We ran DFT-r2SCAN on potassium bismuth tungstate (C2, no. 5) and found that its cell volume per atom is 14.0 Å³/atom.
Experimentally, GeSe (Pnma) has a volume of 22.57 Å³/atom (diffraction). When alpha-GeSe (Pnma) is calculated with r2SCAN+D4, the cell volume per atom is 24.1 Å³/atom.
When Pb₆CdAuBa₂ (Amm2, no. 38) is calculated with DFT-r2SCAN, the cell volume per atom is 32.8 Å³/atom.
When Y₃Sb₅O₁₂ (I4̄3m, no. 217) is calculated with DFT-r2SCAN, the cell volume per atom is 15.7 Å³/atom.
We ran vdW-DF-cx on Re₂Bi₄O₁₃ (P2₁, no. 4) and found that its cell volume per atom is 15.7 Å³/atom.
When Pd₂LaBaP₂ (P2₁, no. 4) is calculated with DFT-r2SCAN, the cell volume per atom is 22.9 Å³/atom.
When Zr2CCl2 (P-3m1) is calculated with r2SCAN+rVV10, the cell volume per atom is 18.3 Å³/atom.
We ran r2SCAN+rVV10 on InTlTe (P3m1, no. 156) and found that its cell volume per atom is 32.8 Å³/atom.
We ran DFT-PBE on L21 AlCrMn₂ and found that its cell volume per atom is 11.7 Å³/atom.
When barium samarium tantalate (R3̄, no. 148) is calculated with DFT-r2SCAN, the cell volume per atom is 15.6 Å³/atom.
When Na2CS3 (C2/c) is calculated with r2SCAN+rVV10, the cell volume per atom is 25.4 Å³/atom.
When Pr6O8Se (P-31m) is calculated with DFT-r2SCAN, the cell volume per atom is 17.6 Å³/atom.
Experimentally, ScP (Fm-3m) has a volume of 18.74 Å³/atom (diffraction). We ran r2SCAN+rVV10 on rocksalt scandium phosphide and found that its cell volume per atom is 18.7 Å³/atom.
We ran DFT-HSE06 on RbTlH2S2 (Pm) and found that its cell volume per atom is 25.9 Å³/atom.
When ScZn₂KTe₄ (P3̄m1, no. 164) is calculated with DFT-r2SCAN, the cell volume per atom is 30.8 Å³/atom.
When CuLaGe₃ (I4mm, no. 107) is calculated with DFT-r2SCAN, the cell volume per atom is 19.7 Å³/atom.
We ran r2SCAN+rVV10 on VO(OH)2 (Ima2) and found that its cell volume per atom is 8.3 Å³/atom.
When Na2ZnCl4 (I-42m) is calculated with r2SCAN+rVV10, the cell volume per atom is 28.5 Å³/atom.
When GaSc₂Li (Fm3̄m, no. 225) is calculated with DFT-r2SCAN, the cell volume per atom is 19.1 Å³/atom.
When cadmium indium selenide (I4̄2m, no. 121) is calculated with r2SCAN+rVV10, the cell volume per atom is 28.4 Å³/atom.
We ran r2SCAN+rVV10 on InGeCl3 (R3m) and found that its cell volume per atom is 30.4 Å³/atom.
When MoScAs (Pnma, no. 62) is calculated with DFT-r2SCAN, the cell volume per atom is 17.1 Å³/atom.
When Sn₂TlSb (P4/mmm, no. 123) is calculated with r2SCAN+rVV10, the cell volume per atom is 28.6 Å³/atom.
Experimentally, SnClF (Pnma) has a volume of 22.59 Å³/atom (diffraction). When tin(II) chloride fluoride (Pnma, no. 62) is calculated with DFT-r2SCAN, the cell volume per atom is 23.4 Å³/atom.
We ran DFT-r2SCAN on cesium hydroxide (Cmc2₁, no. 36) and found that its cell volume per atom is 18.5 Å³/atom.
Experimentally, Ba2PCl (R-3m) has a volume of 35.15 Å³/atom (diffraction). We ran DFT-r2SCAN on Ba₂PCl (R3̄m, no. 166) and found that its cell volume per atom is 35.6 Å³/atom.
In the lab, BiVO4 (Pbcn) shows a volume of 13.46 Å³/atom (diffraction). When tetragonal scheelite bismuth vanadate is calculated with DFT-r2SCAN, the cell volume per atom is 12.7 Å³/atom.
We ran DFT-r2SCAN on SnMgLi₂ (F4̄3m, no. 216) and found that its cell volume per atom is 19.4 Å³/atom.
We ran DFT-r2SCAN on Rh₃YC (Pm3̄m, no. 221) and found that its cell volume per atom is 14.3 Å³/atom.
We ran r2SCAN+rVV10 on LiNa₂PS₄ (I4̄2m, no. 121) and found that its cell volume per atom is 19.4 Å³/atom.
When SnAlLiSe₄ (I4̄, no. 82) is calculated with r2SCAN+rVV10, the cell volume per atom is 26.0 Å³/atom.
When AgCa₂SbTe₄ (Cmmm, no. 65) is calculated with rev-vdW-DF2, the cell volume per atom is 30.2 Å³/atom.